Computed values

zircon-type ZrSiO4 was studied in r2SCAN, where its computed lowest direct bandgap equals 5.44 eV.
TlCdICl2 (space group #15) was studied in HSE06, where its computed lowest direct bandgap equals 2.82 eV.
Within HSE06, chlorine dioxide (ClO2) (space group #2) is found to have a computed lowest direct bandgap of 1.22 eV.
Within HSE06, lithium chromate (Li2CrO4) (space group #31) is found to have a computed lowest direct bandgap of 4.52 eV.
BaNiC2 (space group #119) was studied in HSE06, where its computed lowest direct bandgap equals 1.16 eV.
Within HSE06, dysprosium metaborate (DyB3O6) (space group #148) (remark: 4f levels left out) is found to have a computed lowest direct bandgap of 7.03 eV.
SbBr3Cl2 (space group #194) was studied in HSE06, where its computed lowest direct bandgap equals 2.08 eV.
Within HSE06, sodium fluoride (NaF) (space group #160) is found to have a computed lowest direct bandgap of 8.33 eV, a crystal density of 2.79 g/cm³ and a decomposition energy ΔEd (compound minus competing phases) of 27 meV per atom. Experiment gives NaF (Fm-3m) a band gap of 11.5 eV (approximate value) and a density of 2.79 g/cm³ (293 K).
Within HSE06, zinc-blende CdTe (space group F-43m) is found to have a computed lowest direct bandgap of 1.51 eV. When it is measured, the band gap is 1.47 eV (300 K).
Within HSE06, Th2N2S (space group #164) is found to have a computed lowest direct bandgap of 2.60 eV.
Within HSE06, AgPS3 (space group #12) is found to have a computed lowest direct bandgap of 2.65 eV.
K2CoH7 (space group P-42m) was studied in HSE06, where its computed lowest direct bandgap equals 3.39 eV.
CsAs3O4Cl2 (space group #1) was studied in r²SCANh, where its computed lowest direct bandgap equals 4.84 eV, its crystal density equals 3.51 g/cm³ and its decomposition energy ΔEd (compound minus competing phases) equals 35 meV per atom.
Within r2SCAN, Pt3VO8 (space group #12) is found to have a computed lowest direct bandgap of 0.83 eV.
manganese selenite (MnSeO3) (space group #9) was studied in r²SCAN+U, where its computed lowest direct bandgap equals 3.84 eV.
Within r²SCAN+rVV10, Ca(OH)2·H2O (space group #6) is found to have a computed lowest direct bandgap of 5.39 eV.
Ba4Sr2Ta2O11 (space group P1) was studied in HSE06, where its computed lowest direct bandgap equals 5.15 eV, its crystal density equals 6.62 g/cm³ and its decomposition energy ΔEd (compound minus competing phases) equals -8 meV per atom.
Within HSE06, KSn2IrS6 (space group P-31m) is found to have a computed lowest direct bandgap of 2.85 eV.
Within HSE06, XeO2F2 (space group #42) is found to have a computed lowest direct bandgap of 4.68 eV.
ordered In0.5Al0.5P (space group #122) was studied in HSE06, where its computed lowest direct bandgap equals 2.34 eV. As measured, In0.5Al0.5P (zincblende random alloy, F-43m) has a smallest direct gap of 2.6 eV (film, low-temperature optical absorption).
Al3O3N (space group R-3m) was studied in HSE06, where its computed lowest direct bandgap equals 5.90 eV, its crystal density equals 3.75 g/cm³ and its decomposition energy ΔEd (compound minus competing phases) equals 54 meV per atom. In experiments on Al3O3N (cubic, Fd-3m), the density is 3.78 g/cm³ (calculated from lattice parameter).
Within HSE06, cotunnite PbCl2 (space group Pnma) is found to have a computed lowest direct bandgap of 4.96 eV, a crystal density of 5.55 g/cm³ and a decomposition energy ΔEd (compound minus competing phases) of -651 meV per atom. Experiment gives it a band gap of 4.86 eV (probably a direct gap, at an unstated temperature, from optical spectra, on microcrystals embedded in NaCl) and a density of 5.899 g/cm³ (273 K).
MnFe2TcO6 (space group #155) was studied in r²SCAN+U, where its computed lowest direct bandgap equals 1.29 eV.
Within r²SCAN+U+rVV10, rokühnite (FeCl2·2H2O) is found to have a computed lowest direct bandgap of 3.38 eV.
Li2ZnAl2S5 (space group P21) was studied in r²SCANh, where its computed lowest direct bandgap equals 4.68 eV, its crystal density equals 2.47 g/cm³ and its decomposition energy ΔEd (compound minus competing phases) equals 3 meV per atom.
Within HSE06, Li2O (space group P-62m) is found to have a computed lowest direct bandgap of 7.11 eV.
Within r2SCAN, Na4CoO3 (space group #9) is found to have a computed lowest direct bandgap of 0.98 eV.
Within HSE06, Na4ScO2F3 (space group #186) is found to have a computed lowest direct bandgap of 6.09 eV.
lead tetraborate (PbB4O7) (space group #31) was studied in HSE06, where its computed lowest direct bandgap equals 6.28 eV, its computed band-gap energy (incl. SOC) equals 5.06 eV, its crystal density equals 5.86 g/cm³ and its decomposition energy ΔEd (compound minus competing phases) equals -41 meV per atom. As measured, it has a density of 5.85 g/cm³.
BaNb2O6 (space group P-3c1) (no spin) was studied in r2SCAN, where its computed lowest direct bandgap equals 4.53 eV. Experiment gives BaNb2O6 (C2221) a band gap of 3.84 eV (powder, diffuse reflectance).
lithium orthoniobate (Li3NbO4) (space group #121) (ISPIN = 1) was studied in r2SCAN, where its computed lowest direct bandgap equals 5.84 eV.
Within r²SCANh, NaGaO2 (space group Pna21) is found to have a computed lowest direct bandgap of 4.45 eV, a crystal density of 3.98 g/cm³ and a decomposition energy ΔEd (compound minus competing phases) of -120 meV per atom. As measured, NaGaO2 (Pna21) has a density of 3.91 g/cm³ (β-NaFeO2 type).